{"formula": "SnO2", "sg": "#164", "case": "freestanding sheet, 2-layer", "xc": "r²SCAN", "IP [eV]": 8.69, "measured": "SnO2 (rutile, P42/mnm): ionisation energy = 8.5 eV"}
{"formula": "Pb6S5Te", "sg": "P2/m", "case": "(110) surface, 11.0 Å film", "xc": "r²SCAN", "IP [eV]": 5.02}
{"formula": "ordered Ba0.8Ca0.2Te", "sg": "#166", "case": "(11-20) surface plane, 7.2 Å thin film", "xc": "MS0", "IP [eV]": 3.79}
{"formula": "Hf3Ti2S10", "case": "sheet", "xc": "r2SCAN+D3(BJ)", "IP [eV]": 6.46}
{"formula": "MgPb2SnSe4", "sg": "#12", "case": "(010) surface plane, 8.3 Å thin film", "xc": "HSE12", "IP [eV]": 5.08}
{"formula": "Rb2SrSnTe4", "sg": "#121", "case": "(001) surface plane, 11.9 Å thin film", "xc": "r²SCAN", "IP [eV]": 5.25}
{"formula": "AsP3", "case": "freestanding sheet", "xc": "r2SCAN+rVV10", "remark": "doubtful", "IP [eV]": 6.03}
{"formula": "MgCd2SSe2", "sg": "#36", "case": "(100) surface plane, 12.6 Å thin film", "xc": "r2SCAN+D4", "IP [eV]": 6.46}
{"formula": "MgLuAlO4", "sg": "#160", "case": "(11-20) surface plane, 8.4 Å thin film", "xc": "optB88-vdW", "IP [eV]": 5.54}
{"formula": "KLi2AcBi2", "sg": "P-3m1", "case": "(11-20) surface, 7.3 Å film", "xc": "HSEsol", "IP [eV]": 3.84}
{"formula": "Na2HOBr", "sg": "#11", "case": "(010) surface plane, 3.7 Å thin film", "xc": "HSE06", "IP [eV]": 6.85}
{"formula": "In3GaSe3S", "case": "neutral S on the In site (S_In) (next to 1 Ga and 3 Se) in a sheet, 32-atom supercell", "xc": "HSE06", "remark": "doubtful", "IP [eV]": 6.28}